monoclinic Na2TiSe3 in C2/m | r2SCAN+rVV10 | volume: 22 Å³ per atom
tetragonal CuBeAuGeTe4 in I-4, temperature: 300 | r2SCAN+rVV10 | lattice thermal conductivity along c at 300 K by the Boltzmann equation in r2SCAN: 1.60 W/(m K)
rhombohedral Zn3Al3N5 in R3m | HSE | calculated band gap: 1.9 eV
rhombohedral Bi2CdI2 in R-3m | r2SCAN+D4 | magnetic moment: 0.0 μB per atom
cubic ordered AgW0.5Mo0.5O3 in Fm-3m | r²SCAN | least plasma energy over polarisations: 4.80 eV | ratio of the second-greatest to the greatest of the three principal plasma energies: 1 | share of sunlight that a flat surface absorbs: 50 % | transmittance of daylight through a film 200 nm thick: 9 % | plasmonic quality −ε1/ε2 at 555 nm: 0.00 | reflectance at 555 nm: 6 %
cadmoindite (cadmium indium sulfide) | r2SCAN with the gap of HSE06, with independent particles | film's extinction coefficient k at 633 nm: 0.00 | film's refractive index n at 633 nm: 2.63
tetragonal Mn2Fe2Al2Si5 in P-4c2 | r²SCAN | bulk modulus: 142 GPa
rhombohedral TmBiO3 in R3c, (10-10) face | r²SCAN | surface energy: 1.0 J/m²
orthorhombic Zn7CoTe8 in Pmm2 | r2SCAN+rVV10 | shear modulus: 25 GPa | Young's modulus: 64 GPa
trigonal CeHfTaO6 in P312, temperature: 300 | Boltzmann equation in r2SCAN | mean width of the phonons, as a share of their frequency, at 300 K by the Boltzmann equation in r2SCAN: 2.12 % | share of the lattice thermal conductivity that is tunnelling between modes at 300 K by the Boltzmann equation in r2SCAN: 4.73 %
Os2TiAl in Fm-3m, (210) surface | r²SCAN | surface energy: 3.0 J/m²
rhombohedral AgIrS2 in R3m | HSE | magnetic moment: 0.0 μB per atom
C40 NbSi2 in P6222 | r²SCAN | shear modulus: 152 GPa | Young's modulus: 357 GPa; vs experiment: shear modulus = 153.2 GPa (single crystal, resonant ultrasound spectroscopy), Young's modulus = 362 GPa
tetragonal MgBeSiS4 in I-4 | r2SCAN+rVV10 | volume: 20 Å³ per atom
BeCoAlO4 in P4122, temperature: 300 | Boltzmann equation in the hybrid HSE06 | mean lattice thermal conductivity at 300 K by the Boltzmann equation in HSE06: 44.34 W/(m K) | lattice thermal conductivity in HSE06 at 300 K in the worst direction: 43.1 W/(m K) | ratio of the best direction's lattice thermal conductivity to the worst's at 300 K by the Boltzmann equation in HSE06: 1.09 | mean width of the phonons, as a share of their frequency, at 300 K by the Boltzmann equation in HSE06: 0.33 % | share of the lattice thermal conductivity that is tunnelling between modes at 300 K by the Boltzmann equation in HSE06: 1.34 %
MoTe2 in Pmn21 | r2SCAN+rVV10 | volume: 26 Å³ per atom; vs experiment: MoTe2 (P63/mmc): volume = 24.96 Å³/atom (diffraction)